Calculated properties

* Cr₂BiAgO₈ (#82): GGA-PBE formation energy -1.5 eV/atom
* Ni₂RuSi₆ (#164), iron incorporated on the nickel sublattice, 25% Fe: r²SCAN near-Fermi-level density of states (DOS, window half-width ≈ 0.4 eV) 0.353 states/eV per atom
* ordered In₀.₅Al₁.₅O₃ (#146), tin incorporated on the aluminum sublattice (site 1 of 3), 1 in 12: PBE+D3(BJ) substitution energy 6.2 eV
* L12 TiZn3 (Pm-3m): GGA-PBEsol cell volume per atom 14 Å3/atom [measured: volume = 15.20 Å³/atom (diffraction)]
* ordered Hf₀.₁₂₅Zr₀.₁₂₅Ti₀.₇₅O₂ (#1): GGA-PBE formation energy -3.1 eV/atom
* EuCa (#187): r²SCAN Fermi velocity averaged over the Fermi surface 3.225 10⁵ m/s, largest atomic spin magnetic moment 7.427 μ_B
* MoReS₂Se₂ (#12), sheet, 1 layer: WC computed energy gap 0.0 eV
* ordered Ga₀.₈Al₀.₂P₀.₈As₀.₂ (#8): GGA-PBEsol computed energy gap 1.4 eV
* ordered W₀.₂₅Mo₀.₇₅GeSi (#99), neutral germanium vacancy (next to 5 Ge, 4 Mo and 1 W), 24-atom cell, from the pure elements: GGA-PBE formation energy E_f 1.6 eV
* Ag₃Sb (#25), magnesium incorporated on the silver sublattice (site 3 of 3), 1 in 24: DFT-LDA near-Fermi-level density of states (DOS, window half-width ≈ 0.4 eV) 0.263 states/eV per atom
* ordered Ba₀.₅Ca₀.₅TiO₃ (#123): rigid-ion Morse (force field) cell volume per atom 12 Å3/atom
* MoP, (10-10) film, about 14 Å thick, with C for the outermost P: BLYP work function 3.7 eV
* Zn₂BeS₂Te(010) surface (#44), 3.9 Å film: HSE06@PBE computed minimum vertical band gap 2.782 eV
* α-GeS, sheet, 3 layers: DFT-LDA E_vac − E_CBM 4.0 eV [measured: GeS (Pnma): electron affinity = 4.11 eV (photoemission ionisation energy minus band gap)]
* orthorhombic Sn₂Ni₃(001) surface, 8.2 Å film: r²SCAN E_surf 1.3 J m⁻²
* InLi (#221): GGA-PBEsol near-Fermi-level density of states (DOS, window half-width ≈ 0.4 eV) 0.312 states/eV per atom